Simulation summary

We ran HSE06 on BaYAgSe3 (space group Cmcm) and found that its theoretical smallest valence-to-conduction band separation at the same k-point is 2.39 eV.

When Ca2 Hf7 O16 (space group R-3) is calculated with HSE06, the theoretical smallest valence-to-conduction band separation at the same k-point is 6.03 eV, the theoretical band gap with SOC is 6.00 eV, the calculated density is 8.63 g/cc and the decomposition energy ΔE_d (compound minus competing phases) is -1 meV atom⁻¹. Measurements on it find a density of 8.346 g/cm³ (powder).

When LiLaSe2 (space group P21/c) is calculated with HSE06, the theoretical smallest valence-to-conduction band separation at the same k-point is 2.52 eV and the theoretical band gap with SOC is 2.16 eV.

When Li3 Pa1 S4 (space group P2/c) is calculated with HSE06, the theoretical smallest valence-to-conduction band separation at the same k-point is 2.80 eV and the theoretical band gap with SOC is 2.66 eV.

We ran HSE06 on Ag16 Au1 Cd7 O32 Si8 (space group P1) and found that its theoretical smallest valence-to-conduction band separation at the same k-point is 0.96 eV.

We ran HSE06 on Na1 O3 Pa1 (space group Pm-3m) and found that its theoretical smallest valence-to-conduction band separation at the same k-point is 4.67 eV.

When TaON (space group I41md) is calculated with HSE06, the theoretical smallest valence-to-conduction band separation at the same k-point is 3.06 eV and the theoretical band gap with SOC is 2.63 eV. In experiments on TaON (C2/m), the smallest direct gap is 2.59 eV (powder, optical). In experiments on TaON (P21/c), the band gap is 2.25 eV (powder, optical).

We ran HSE06 on lead(II) oxide (PbO) (space group Cmcm) and found that its theoretical smallest valence-to-conduction band separation at the same k-point is 2.32 eV. Experimentally, PbO (P4/nmm) has a smallest direct gap of 2.84 eV (300 K, optical absorption).